First-principles data

Formula	Space group	Case	Functional	Remark	Result	experiment
hexagonal antiperovskite Ba3NBi	-	-	MACE-MPA-0 (machine-learned potential)	without LO-TO splitting	top zone-centre optical mode 321 cm^-1	-
wolframite nickel tungstate	-	spins alternating (001) planes	vdW-DF	-	mean atomic volume 11 Å³/atom	NiWO4 (P2/c): volume 10.65 Å³/atom (diffraction)
CaC2-I	I4/mmm	-	GW (G0W0@LDA)	-	theoretical minimum direct band gap 4.412 eV	-
orthorhombic germanium difluoride (GeF2)	P2_12_12_1	-	GGA-PBE	-	theoretical minimum direct band gap 4.375 eV	-